Simulation summary

According to r²SCAN, an In substitutional on Zn in BaZn₂O₃ (Immm) (5.56% In) has a calculated widest gap near the Fermi level of 1.907 eV and a calculated gap between filled and empty levels of 0.000 eV.

According to HSE06+D3(BJ), a Nb substitutional on Sb (3-fold site) in Sb₂AsS₂ (C2/m) (1 in 12) has a calculated widest gap near the Fermi level of 0.211 eV and a calculated gap between filled and empty levels of 0.211 eV.

At the r²SCAN level, a neutral Cu interstitial in KHO (P21/c) (24-atom cell) shows a calculated widest gap near the Fermi level of 0.791 eV and a calculated gap between filled and empty levels of 0.504 eV.

At the r²SCAN level, stannite Cu2ZnSiTe4 (I-42m) shows a calculated widest gap near the Fermi level of 0.498 eV and a calculated gap between filled and empty levels of 0.498 eV. In the lab, Cu2ZnSiTe4 (I-42m) shows a band gap of 1.47 eV (tetragonal).

According to PBE0, P substituting for Se (site 1 of 5) in W3MoS3Se5 (P3m1) (1 in 15) has a calculated widest gap near the Fermi level of 0.435 eV and a calculated gap between filled and empty levels of 0.000 eV.

According to r2SCAN+rVV10, the neutral S vacancy (site 2 of 4) in TlCr₅S₈ (C2/m) (28-atom cell) (remark: not the ground state) has a calculated widest gap near the Fermi level of 0.345 eV and a calculated gap between filled and empty levels of 0.000 eV.

According to HSE06, a neutral In vacancy (site 5 of 6) in ScIn6GaN8 (Pm) (32-atom cell) has a calculated widest gap near the Fermi level of 1.053 eV, a calculated gap between filled and empty levels of 1.053 eV, a net spin moment of the cell of 3 μB and a largest spin moment on one atom of 0.751 μB.

At the DD-r2SCANH level, ordered Cd₀.₂₅Zn₀.₇₅Se₀.₅Te₀.₅ (Pmm2) shows a calculated widest gap near the Fermi level of 1.958 eV and a calculated gap between filled and empty levels of 1.958 eV.

According to HSE06, an Al substitutional on Sn (site 2 of 3) in ordered Sn₀.₃Ge₀.₁Si₀.₆ (R3m) (1 in 12) has a calculated widest gap near the Fermi level of 0.292 eV and a calculated gap between filled and empty levels of 0.000 eV.

According to r²SCAN, a neutral H vacancy (site 2 of 2) in KGeH3 (Pmn21) (40-atom cell) (remark: doubtful) has a calculated widest gap near the Fermi level of 1.337 eV.

At the HSE06 level, the neutral Cd vacancy (site 4 of 5) in Cd₅ZnSTe₅ (P3m1) (36-atom cell) shows a calculated widest gap near the Fermi level of 1.608 eV, a calculated gap between filled and empty levels of 0.000 eV and a largest spin moment on one atom of 0.000 μB.

At the HSEsol level, a neutral Al-on-Ga antisite (site 2 of 4) in In3Ga4AlN8 (Pm) (32-atom cell) shows a calculated widest gap near the Fermi level of 1.923 eV and a calculated gap between filled and empty levels of 1.923 eV.

According to HSE06, a Se substitutional on P (site 1 of 2) in In₆P₂As₃Sb (C2) (1 in 6) has a calculated widest gap near the Fermi level of 0.310 eV and a calculated gap between filled and empty levels of 0.000 eV.

At the HSE06 level, a Cd substitutional on Sb (site 1 of 2) in GeSb₂Te₄ (R3m) (1 in 8) shows a calculated widest gap near the Fermi level of 0.410 eV and a calculated gap between filled and empty levels of 0.000 eV.

At the PBEsol level, F substituting for O (6-fold site) in Ba4CeMn3O12 (R-3m) (1 in 36) (remark: not the ground state) shows a calculated widest gap near the Fermi level of 0.667 eV and a calculated gap between filled and empty levels of 0.049 eV.

According to BEEF-vdW, a Ga substitutional on Pt in Li₂PtH₆ (Fm-3m) (1 in 8) has a calculated widest gap near the Fermi level of 1.370 eV and a calculated gap between filled and empty levels of 0.000 eV.

At the HSE06 level, a N substitutional on O (site 3 of 3) in Ca₃ZnO₄ (Pmn2₁) (1 in 16) (remark: doubtful) shows a calculated widest gap near the Fermi level of 2.321 eV.

According to r2SCAN+D3(BJ), an Al substitutional on Zn (site 1 of 2) in Zn₂SiO₄ (R-3) (1 in 12) has a calculated widest gap near the Fermi level of 3.467 eV and a calculated gap between filled and empty levels of 0.000 eV. When undoped Zn2SiO4 (willemite, R-3) is measured, the band gap is 5.4 eV.

According to revPBE0, a P substitutional on Se (next to 2 Pt and 1 Te) in ordered PtS₀.₅SeTe₀.₅ (P2₁) (12.5% P) (remark: doubtful: the run may have ended in a false, metastable or unconverged electronic or spin state) has a calculated widest gap near the Fermi level of 1.081 eV, a calculated gap between filled and empty levels of 0.000 eV, a net spin moment of the cell of 0.250 μB and a largest spin moment on one atom of 0.073 μB.

According to HSE06, a P substitutional on Zn in kesterite-type Cu₂ZnGeS₄ (1 in 5) has a calculated widest gap near the Fermi level of 1.135 eV, a calculated gap between filled and empty levels of 1.135 eV, a net spin moment of the cell of 1 μB and a largest spin moment on one atom of 0.327 μB. Experiment gives undoped Cu2ZnGeS4 (I-4) a band gap of 2.25 eV (single crystal, spectroscopic ellipsometry at room temperature).

At the DD-r2SCANH level, WMo₂Se₂Te₄ (P-6m2) shows a calculated widest gap near the Fermi level of 0.783 eV and a calculated gap between filled and empty levels of 0.783 eV.

According to DD-RSH-CAM, a Bi substitutional on As in BaHfAs₂O₈ (P-3) (1 in 6) (remark: doubtful) has a calculated widest gap near the Fermi level of 5.684 eV.

According to HSE06, delafossite CuInO₂ (R-3m) has a calculated widest gap near the Fermi level of 1.704 eV and a calculated gap between filled and empty levels of 1.704 eV.

According to B1WC, Se substituting for Br in Sc2S2BrI (Pmm2) (1 in 4) has a calculated widest gap near the Fermi level of 1.386 eV, a calculated gap between filled and empty levels of 0.997 eV, a net spin moment of the cell of 1 μB and a largest spin moment on one atom of 0.484 μB.